Calculated properties

[PBE] β-NaS (space group P63/mmc) (remark: without LO-TO splitting): highest Γ-point phonon frequency = 433 1/cm [expt.: highest zone-centre phonon = 450 cm⁻¹ (powder, Raman)]
[SevenNet-0 (machine-learned potential)] tetragonal IrPdGe (space group P4/nmm) (remark: without LO-TO splitting): highest Γ-point phonon frequency = 243 1/cm
[PBE] TaTe2, sheet, +3% biaxial strain in its plane (remark: without LO-TO splitting): highest Γ-point phonon frequency = 188 1/cm
[SevenNet-0 (machine-learned potential)] tetragonal HfSi4Ge5 (space group I-4m2) (remark: without LO-TO splitting): highest Γ-point phonon frequency = 348 1/cm